Calculated properties

crystal; symmetry; case; theory; cell volume per atom [Å³ per atom]; experiment
Cs2KRbMg2Cd2Sb4; Fmm2, no. 42; -1.2% [100] uniaxial strain; HSE06; 35.4; -
Cs2HfF4Br2; C2/m; -; PBEsol; 27.7; -
Y8Se3; R-3m; -; rev-vdW-DF2; 28.2; -
SrCa3Hf4Sb8; R-3m, no. 166; -; PET-MAD-S 1.6 (machine-learned potential); 28.4; -
Pd2Pb; P63/mmc; -2% biaxial strain in the (0001) plane; EAM (force field); 19.0; -
C8H8N2O2; C2/c; at 3 GPa; SevenNet-0+D3(BJ) (machine-learned potential); 7.8; C8H8N2O2 (C2/c) at ambient pressure: volume = 9.38 Å³/atom (133 K, diffraction)
InAl3N3As; Cm, no. 8; -; MS-PBEl; 16.8; -
Cu6In2BiSb; P-6m2, no. 187; -; rSCAN; 17.9; -
IrRhSn4; P4/mmm, no. 123; -; PBEsol; 21.2; -
Y3In3Se2S4; P1; -; SOGGA; 25.1; -
Ni3FePt4; P4/mmm, no. 123; -; PBEsol; 13.0; -
C18H10Cl2N2O4; P21/c; -; PET-MAD-S 1.6+D3(BJ) (machine-learned potential); 10.1; volume = 10.73 Å³/atom (305 K, diffraction)
Mo2VReS8; Imm2, no. 44; (010) biaxial strain, ε = -2.4%; rev-vdW-DF2; 16.9; -
Ti3V3C4; P3m1, no. 156; -; r2SCAN; 11.4; -
NaAs3O4I2; Amm2, no. 38; P = 4 GPa; HSE06; 16.3; -
VSb2S6; R3; -; r²SCAN+D3(BJ); 22.5; -
CdS; R3m; at 1.5 GPa; PBEsol; 24.1; CdS (F-43m) at ambient pressure: volume = 24.81 Å³/atom (diffraction)
SrCaCo8Sn4; I422, no. 97; -; SevenNet-0 (machine-learned potential); 17.0; -
Pb2GeSi; R3m, no. 160; -; r2SCAN; 30.8; -
CdSnZn2O4; P2/m, no. 10; -; r2SCAN; 12.1; -
NaScAg2Cl6; R3, no. 146; -; SevenNet-l3i5 (machine-learned potential); 25.0; -
TaCoPt2Al4; P4/mmm, no. 123; -; MACE-MPA-0 (machine-learned potential); 14.5; -
C7F5N; Pc; -; r²SCAN+D3(BJ); 12.6; C7F5N (Cmce): volume = 12.91 Å³/atom (180 K, diffraction)
In4AgAl3; P4/mmm, no. 123; -; HSE06; 21.3; -